DFT results

Q: What does r²SCAN+rVV10+SOC give for HfMoPtS<sub>6</sub> (P3m1, no. 156)?
A: The volume per atom is 19.7 Å3/atom.

Q: What does DFT (r2SCAN) give for InBiO3 (R-3)?
A: The volume per atom is 14.3 Å3/atom.
When InBiO3 (Pna21) is measured, the volume is 13.99 Å³/atom (diffraction).

Task: estimate the DFT-PBEsol result for AsF<sub>4</sub>Rb (C2, no. 5).
Answer: volume per atom 18.9 Å3/atom

Q: What does DFT (r2SCAN) give for K<sub>3</sub>ORb<sub>3</sub>S<sub>2</sub> (Fmm2, no. 42)?
A: The volume per atom is 29.0 Å3/atom.

Q: What does PET-OMat-S (machine-learned potential) give for CsNaP<sub>2</sub>Zn<sub>2</sub> (P-3m1, no. 164)?
A: The volume per atom is 24.6 Å3/atom.

Task: estimate the SCAN result for NiAs-type AlAs (P6<sub>3</sub>/mmc, no. 194) ((0001)-plane biaxial strain: +1.2%).
Answer: volume per atom 18.4 Å3/atom
Measurements on unstrained AlAs (F-43m) find a volume of 22.67 Å³/atom (diffraction).

Task: estimate the SevenNet-0 (machine-learned potential) result for CdMg<sub>2</sub>S<sub>4</sub>Zn (Cm, no. 8).
Answer: volume per atom 23.1 Å3/atom

Task: estimate the DFT (r2SCAN) result for KGeAs (R3m).
Answer: volume per atom 27.3 Å3/atom

Task: estimate the hybrid DFT (HSE06) result for IrLi<sub>3</sub>O<sub>4</sub> (Cmmm, no. 65) (remark: not the ground state).
Answer: volume per atom 9.0 Å3/atom

Task: estimate the PET-OMAD-S (machine-learned potential) result for BaBi<sub>2</sub>O<sub>6</sub> (P-31m, no. 162).
Answer: volume per atom 17.4 Å3/atom

Task: estimate the HISS result for Al<sub>3</sub>V (Pm-3m, no. 221) (P = 12 GPa).
Answer: volume per atom 13.2 Å3/atom

Q: What does r²SCAN+D3(BJ) give for Se<sub>2</sub>Zr (R-3m, no. 166) (P = 2 GPa)?
A: The volume per atom is 24.8 Å3/atom.

Q: What does rVV10 give for Mo<sub>2</sub>STe<sub>3</sub> (P-3m1, no. 164) ((0001)-plane biaxial strain: -3%)?
A: The volume per atom is 23.3 Å3/atom.

Task: estimate the PET-OMat-S (machine-learned potential) result for Cs<sub>4</sub>SeTe (R-3m, no. 166).
Answer: volume per atom 56.2 Å3/atom

Q: What does HSE12s give for CsCl-type CoSi (Pm-3m, no. 221) (-0.5% [001] uniaxial strain)?
A: The volume per atom is 10.5 Å3/atom.

Q: What does DFT (LDA) give for B<sub>2</sub>Ga<sub>2</sub>In<sub>3</sub>P<sub>7</sub> (R3m, no. 160)?
A: The volume per atom is 19.4 Å3/atom.

Q: What does SevenNet-0 (machine-learned potential) give for AsCaCdH (P6<sub>3</sub>mc, no. 186)?
A: The volume per atom is 20.5 Å3/atom.

Q: What does DFT (r2SCAN) give for V2SiMoC4 (P3m1) (-0.5% biaxial strain in the (0001) plane)?
A: The volume per atom is 11.4 Å3/atom.

Q: What does GFN1-xTB (tight binding) give for Ge<sub>3</sub>Si<sub>5</sub> (R3m, no. 160) (-1.6% [0001] uniaxial strain)?
A: The volume per atom is 22.6 Å3/atom.

Task: estimate the vdW-DF-cx result for SiTe2 (Ibam) (-0.75% biaxial strain in the (001) plane).
Answer: volume per atom 31.7 Å3/atom

Q: What does hybrid DFT (HSE06) give for BeNaSb (P4/nmm, no. 129)?
A: The volume per atom is 21.2 Å3/atom.
As measured, BeNaSb (P63/mmc) has a volume of 23.10 Å³/atom (diffraction).

Task: estimate the DFT-PBEsol result for Al<sub>3</sub>GaN<sub>4</sub> (P-43m, no. 215) ((001)-plane biaxial strain: +1.5%).
Answer: volume per atom 10.8 Å3/atom

Task: estimate the PET-OMAD-S (machine-learned potential) result for CuAu-ordered CuInS<sub>2</sub>.
Answer: volume per atom 20.8 Å3/atom
Experimentally, CuInS2 (I-42d) has a volume of 21.04 Å³/atom (diffraction).

Task: estimate the DFT (r2SCAN) result for AlBN<sub>2</sub> (P3m1, no. 156) (P = 2 GPa).
Answer: volume per atom 8.2 Å3/atom